DFT results

Ba2MgS2I2 (I4/mmm) by PBEsol+D3 => mean atomic volume 30.0 A^3/atom
Pd$_2$NiSn (P4/mmm) by SevenNet-l3i5 (machine-learned potential) => mean atomic volume 15.5 A^3/atom
Cu2InSeS2 (Cc) by r²SCAN+D3(BJ)-ATM => mean atomic volume 20.6 A^3/atom
Hf$_2$NiSi$_2$ (P4/mbm) by HISS => mean atomic volume 15.4 A^3/atom
Pt$_3$Ag$_2$ (I4/mmm) by EAM (force field) => mean atomic volume 15.6 A^3/atom
MgAg$_3$Ga$_3$ (R$\bar{3}$) by r2SCAN => mean atomic volume 19.1 A^3/atom
YbPd$_2$Pt (P4/mmm) by HSE06 => mean atomic volume 17.3 A^3/atom
SrPdP (Amm2) by r2SCAN => mean atomic volume 22.0 A^3/atom
Cd$_6$TeSe$_5$ (P1) by bond-order (force field) => mean atomic volume 25.7 A^3/atom
WMo$_2$Ge$_4$Si$_2$ (Fmm2) by r2SCAN => mean atomic volume 14.5 A^3/atom
NbNiB$_2$ (Pnma) by r2SCAN => mean atomic volume 9.6 A^3/atom
Mg$_2$HfPb (P4/mmm) by HSE06 => mean atomic volume 21.7 A^3/atom
BaSrCd$_2$Hg$_2$ (Imm2) by PBEsol => mean atomic volume 27.6 A^3/atom
Ti3NbNiCu3 (Pmm2) by r2SCAN => mean atomic volume 14.2 A^3/atom
HfV$_3$In$_2$C$_2$ (P3m1) by r²SCAN+rVV10 => mean atomic volume 14.2 A^3/atom
Fe$_3$Co$_2$Pt$_4$Ni (Pmm2) by EAM (force field) => mean atomic volume 12.5 A^3/atom
Au$_3$TaSe$_3$S (R3m) by r2SCAN => mean atomic volume 27.5 A^3/atom
Ti$_2$In$_5$ (P4/mbm) by PBEsol => mean atomic volume 20.9 A^3/atom
KScTi$_2$O$_6$ (C2/c) by PBEsol => mean atomic volume 15.7 A^3/atom
SrGaSiH (P3m1) by PBEsol => mean atomic volume 18.3 A^3/atom [expt.: volume 19.00 Å³/atom (diffraction)]
HfTiPd$_4$ (Cmmm) by BEEF-vdW => mean atomic volume 16.7 A^3/atom
HfSn2GeO8 (Immm) by SevenNet-0 (machine-learned potential) => mean atomic volume 12.0 A^3/atom
Ba$_3$Sr$_3$Ir$_3$AlGa$_2$ (Cm) by HSE06 => mean atomic volume 35.2 A^3/atom
WIr2Ga (P4/mmm) by PET-OMAD-S (machine-learned potential) => mean atomic volume 14.3 A^3/atom